{"formula": "ScNbRu", "sg": "Pmmm, No. 47", "xc": "PET-OMat-S (machine-learned potential)", "remark": "without LO-TO splitting", "top optical phonon [cm-1]": 304}
{"formula": "MgZrPdCd", "sg": "F-43m, No. 216", "xc": "r2SCAN meta-GGA", "bulk modulus [GPa]": 106}
{"formula": "Ca3ZrTiRuO9", "sg": "Amm2, No. 38", "xc": "HISS", "net moment [μB/atom]": 0.13}
{"formula": "Al3NiRh", "sg": "P3m1, No. 156", "xc": "GGA-PBEsol", "remark": "without LO-TO splitting", "top optical phonon [cm-1]": 376}
{"formula": "RhPt5", "sg": "P4/mmm, No. 123", "case": "(001) in-plane biaxial strain of +4.5%, no out-of-plane cell relaxation", "xc": "GGA-PBEsol", "density of states within about 0.2 eV of the Fermi level [states/eV per atom]": 2.021, "energy relative to the unstrained cell [meV/atom]": 100.2, "mean in-plane stress, positive in tension [GPa]": 21.24}
{"formula": "Sn5S2Se4Te4", "sg": "P3m1, No. 156", "xc": "BEEF-vdW", "remark": "doubtful: it includes the strain energy of another functional's geometry", "energy of formation [eV/atom]": -0.20}
{"formula": "BaV2O5", "sg": "C2/m", "xc": "GGA-PBEsol", "remark": "doubtful", "volume [Å³/atom]": 11.7}
{"formula": "CaK2Se2", "sg": "P-3m1", "case": "+1.6% biaxial strain in the (10-10) plane", "xc": "MS0", "mean electron mass [m_e]": 0.30}
{"formula": "MgMn3Se2Te2", "sg": "P3m1, No. 156", "xc": "PBEsol+DMFT", "calculated band gap [eV]": 2.10}
{"formula": "La2CoPt3Ge4", "sg": "P-4m2, No. 115", "case": "FM spin arrangement", "xc": "v2-sregTM", "calculated band gap [eV]": 0.00}
{"formula": "Ti3Co4Pt", "sg": "R-3m", "xc": "GGA-PBEsol", "elastic constant C33 [GPa]": 340.1, "elastic constant C44 [GPa]": 58.87, "Poisson's ratio (Hill average)": 0.361, "longitudinal speed of sound in a polycrystal [km/s]": 5.669, "transverse speed of sound in a polycrystal [km/s]": 2.644, "elastic Debye temperature [K]": 382.8}
{"formula": "D022 VNi3", "sg": "I4/mmm, No. 139", "xc": "r2SCAN meta-GGA", "density of states within about 0.2 eV of the Fermi level [states/eV per atom]": 0.614, "mean Fermi velocity [10⁵ m/s]": 2.917}
{"formula": "alpha-zinc phosphide", "case": "+1.2% axial strain in the [001] direction", "xc": "GGA-PBEsol", "remark": "doubtful: the gap is so narrow that the bands may be inverted", "hole mass (harmonic mean over directions) [m_e]": 0.202}
{"formula": "ordered Sn0.5Si2.5C", "sg": "Pmm2, No. 25", "xc": "vdW-DF-cx", "density of states within about 0.2 eV of the Fermi level [states/eV per atom]": 0.286}
{"formula": "Ni2Co3Ru5", "sg": "Amm2, No. 38", "case": "Amm2-ordered, unlike-pair fraction 40%", "xc": "r2SCAN meta-GGA", "net moment [μB/atom]": 0.75}
{"formula": "C4F6", "sg": "R-3m, No. 166", "case": "+3% isotropic strain within the (0001) plane", "xc": "rVV10", "lowest optical phonon at the zone centre (negative if imaginary) [cm⁻¹]": -39.02}
{"formula": "Li2CaPH", "sg": "Cmcm", "case": "on the lattice of Li2SrPH", "xc": "HSEsol", "calculated smallest direct gap [eV]": 2.000}
{"formula": "FeCo4Sn5", "sg": "P4/mmm, No. 123", "xc": "GGA-PBEsol", "energy of formation [eV/atom]": 0.10}
{"formula": "FeIrPdGa", "sg": "F-43m, No. 216", "xc": "TM", "density of states within about 0.2 eV of the Fermi level [states/eV per atom]": 0.804, "mean Fermi velocity [10⁵ m/s]": 2.633, "spin polarisation near the Fermi level [%]": -62.20, "largest spin moment on one atom [μB]": 3.051}
{"formula": "Sr2PtAl", "sg": "R3m, No. 160", "xc": "r2SCAN meta-GGA", "energy of formation [eV/atom]": -0.72}
{"formula": "Fe5Ga2Sn", "sg": "I4/mmm, No. 139", "xc": "GGA-PBEsol", "energy of formation [eV/atom]": -0.03}
{"formula": "WPtTe4", "sg": "P2/m", "xc": "GGA-PBEsol", "remark": "doubtful: the average over energy may be far from the value at the Fermi level itself, and can even change the other way", "density of states within about 0.2 eV of the Fermi level [states/eV per atom]": 0.574}
{"formula": "thortveitite-type manganese pyrovanadate", "case": "-0.8% isotropic strain within the (001) plane", "xc": "MN15", "largest spin moment on one atom [μB]": 4.560, "energy relative to the unstrained cell [meV/atom]": 0.680, "mean in-plane stress, positive in tension [GPa]": -0.825, "experiment": "unstrained Mn2V2O7 (alpha, triclinic, P-1): ordered moment = 5.19 μB (single crystal, for Mn, 4 K, single-crystal neutron diffraction refinement)"}
{"formula": "LiAgAl2Se4", "sg": "I-4", "case": "on the lattice of LiAgGa2Se4", "xc": "HSE06 hybrid DFT", "elastic constant C33 [GPa]": 60.13, "elastic constant C44 [GPa]": 27.92, "Poisson's ratio (Hill average)": 0.305, "longitudinal speed of sound in a polycrystal [km/s]": 4.147, "transverse speed of sound in a polycrystal [km/s]": 2.198, "elastic Debye temperature [K]": 252.6}
{"formula": "TaW4Cr4", "sg": "I4/mmm, No. 139", "case": "(001) in-plane biaxial strain of +2%, no out-of-plane cell relaxation", "xc": "MACE-MPA-0 (machine-learned potential)", "energy relative to the unstrained cell [meV/atom]": 23.22, "mean in-plane stress, positive in tension [GPa]": 12.24}
{"formula": "BaHfSb2O8", "sg": "C2/m", "case": "on the lattice of BaHfAs2O8", "xc": "GGA-PBEsol", "remark": "doubtful", "hole mass (harmonic mean over directions) [m_e]": 1.420}
{"formula": "PtNi3O6", "sg": "R3, No. 146", "xc": "r2SCAN+rVV10", "remark": "not the ground state", "energy of formation [eV/atom]": -1.01}
{"formula": "RuGeO4", "sg": "Cmmm", "xc": "r2SCAN meta-GGA", "remark": "doubtful: the average over energy may be far from the value at the Fermi level itself, and can even change the other way", "density of states within about 0.2 eV of the Fermi level [states/eV per atom]": 0.498}
{"formula": "CdSn2O2I2", "sg": "C2/m", "xc": "vdW-DF3-opt2", "volume [Å³/atom]": 24.8}
{"formula": "ordered Sr0.75Ca0.25Ag2", "sg": "C2, No. 5", "case": "pressure: 0.5 GPa", "xc": "r2SCAN meta-GGA", "lattice constant a [Å]": 8.944, "lattice constant b [Å]": 8.191, "lattice constant c [Å]": 8.964, "density [g/cm³]": 6.535, "mean distance to the nearest neighbour [Å]": 2.936, "shortest distance from Ag to its first shell of neighbours [Å]": 2.759}
{"formula": "Mg2PN3", "sg": "Cmc21, No. 36", "case": "(100) in-plane biaxial strain of +2.4%, no out-of-plane cell relaxation", "xc": "mBEEF", "calculated smallest direct gap [eV]": 5.060}
{"formula": "AlN", "sg": "F-43m", "case": "at 6 GPa", "xc": "r2SCAN meta-GGA", "remark": "doubtful", "hole mass (harmonic mean over directions) [m_e]": 0.700}